* TaMnPtAl (space group F-43m): GGA-PBE magnetic moment per atom 0.18 μB per atom
* GaAlNP (space group R3m): LDA lowest zone-center optical phonon frequency (negative if imaginary) 118.7 cm^-1
* MnHgSSe (space group #160): GGA-PBEsol E_f -0.38 eV atom⁻¹
* LiMo3S6 (space group P-3m1): GFN1-xTB (tight binding) DOS within ~0.2 eV of EF 0.672 states/eV per atom, arithmetic mean of the Voigt and Reuss shear moduli 27.07 GPa, modulus of elasticity (Hill average) 69.87 GPa, C11 98.85 GPa, C12 33.22 GPa, C13 32.22 GPa
* MoTa3S7Se (space group #156): PBE+D3(BJ) D_calc 6.937 g/cm^3, mean nearest-neighbour (NN) spacing 2.461 Å, a 3.280 Å, c-axis length 24.20 Å, ⟨dNN⟩ (Ta site, 6-fold coordination) 2.479 Å
* zinc-blende SiGe (space group F-43m): GFN1-xTB (tight binding) relative total energy (R-3m phase taken as zero) 18.63 meV atom⁻¹
* cadmium manganese selenide (CdMnSe2) (space group #8): revTPSS magnetic moment per atom 0.00 μB per atom
* Sn2TiS4Se2 (space group #156): PET-MAD-S 1.6+D3(BJ) (machine-learned potential) (remark: without LO-TO splitting) highest-frequency Γ mode without LO–TO splitting 370 cm^-1
* ordered Sn2.5Ge0.5C2 (space group #160), at 5 GPa: MACE-MPA-0 (machine-learned potential) volume per atom 17.6 Å3/atom
* WC-type WN, -0.8% uniaxial strain along [1-100]: LDA volume per atom 9.9 Å3/atom; vs experimental value: unstrained WN (P-6m2): volume 10.23 Å³/atom (diffraction)
* lanthanum yttrium aluminum oxide (LaYAl2O6) (space group #123): HSE06@PBE calculated energy band gap 4.86 eV
* ordered In0.5Al0.5GaO3 (space group #8), +1.2% uniaxial strain along [100]: r²SCAN elastic strain energy 2.477 meV atom⁻¹, tension-positive uniaxial stress 0.948 GPa
* strontium hafnium ruthenium silicide (SrHfRu2Si2) (space group #99): r²SCAN (remark: doubtful: it includes the strain energy of another functional's geometry) E_f -0.58 eV atom⁻¹
* Zn3SiO5 (space group #129): MACE-MPA-0 (machine-learned potential) E_f -1.94 eV atom⁻¹
* ordered Hf0.25Zr0.75O2 (space group #47), at 9 GPa: GGA-PBE a 3.565 Å, b 5.042 Å, c-axis length 7.131 Å, D_calc 7.517 g/cm^3, mean nearest-neighbour (NN) spacing 2.182 Å, shortest O–neighbor distance in the first coordination shell 2.181 Å
* ordered ZnSe0.5Te0.5 (space group #160): TPSS calculated energy band gap 0.66 eV; vs experimental value: ZnSe0.5Te0.5 (alloy, F-43m): band gap 2.3 eV
* ordered Sn0.5Ge0.5Te (space group #31), at 4 GPa: rev-vdW-DF2 a 4.197 Å, b 11.55 Å, c-axis length 4.442 Å, D_calc 6.889 g/cm^3, mean nearest-neighbour (NN) spacing 2.865 Å
* indium gallium aluminum nitride (InGaAl4N6) (space group #156), at 10 GPa: PBE0@PBE calculated direct band gap 3.424 eV
* AuHO (space group #39), -0.8% biaxial strain in the (100) plane: PBE+D3 calculated direct band gap 0.344 eV
* ordered Hf0.5Zr0.5TaSi2 (space group #25), +1% biaxial strain in the (001) plane: r²SCAN d_max from Hf to its first coordination shell 3.071 Å, εzz (z normal to the (001) plane) -1.348 %
* ordered Nb0.5Ta0.5SeTe (space group #187): rev-vdW-DF2 volume per atom 24.3 Å3/atom
* In2Al5 (space group C2/m): LDA shortest Al–neighbor distance in the first coordination shell 2.720 Å, d_max from Al to its first coordination shell 3.206 Å
* magnesium bismuth oxide (MgBi2O5) (space group #63): PW91 E_f -1.31 eV atom⁻¹
* RuPd intermetallic (space group #123): r²SCAN DOS within ~0.2 eV of EF 1.427 states/eV per atom, average Fermi velocity 4.063 10⁵ m/s